Calculated properties

crystal, symmetry, system, experiment, functional, volume [Å³ per atom]
InGaPSb, Pmm2, -2.4% biaxial strain in the (100) plane, -, PBE, 27.2
CaSr, "P4/mmm, tetragonal", -, -, PBEsol, 46.0
Ni3HfB4, "P6_3/m, hexagonal", -, -, PBE, 9.4
PtReS2Te2, "Imm2, orthorhombic", under biaxial strain of -1% in the (100) plane, -, PET-OMat-S (machine-learned potential), 24.0
Nb3Ru2N5, "R-3m, rhombohedral", under an applied pressure of 3 GPa, -, PET-OMat-S (machine-learned potential), 10.4
Sn5S7Se3, P3m1, P3m1 order with 10% unlike pairs, -, PBE+D3(BJ), 23.3
MoTiN2, "P-3m1, trigonal", -, -, PET-OMat-S (machine-learned potential), 9.9
Mo2W2S3Te5, "Pm, monoclinic", -, -, PBE+D3(BJ), 21.9
AlGaAs2, "P3m1, trigonal", "ordered, space group P3m1, 17% unlike pairs", -, PBEsol, 22.8
Ni3CoSi8, "Pmmm, orthorhombic", under biaxial strain of +2% in the (001) plane, -, r2SCAN, 13.1
Mo2HfN3, "P-6m2, hexagonal", under biaxial strain of +1.2% in the (0001) plane, -, r2SCAN, 10.8
Hg2Cd2SeTe3, "R3m, rhombohedral", under biaxial strain of +1.5% in the (0001) plane, -, PET-MAD-S 1.6+D3(BJ) (machine-learned potential), 33.8
ScAgCs2Cl6, "P-3m1, trigonal", -, -, PET-OMat-S (machine-learned potential), 32.0
TaZrHf2O8, "C222, orthorhombic", -, -, PBE, 14.1
NiPt3Pd2Au2, Fmm2, +0.75% biaxial strain in the (010) plane, -, EAM (force field), 15.0
rock-salt KF, -, under biaxial strain of +3.6% in the (111) plane, unstrained KF (Fm-3m): volume = 19.11 Å³/atom (diffraction), MACE-MPA-0 (machine-learned potential), 20.7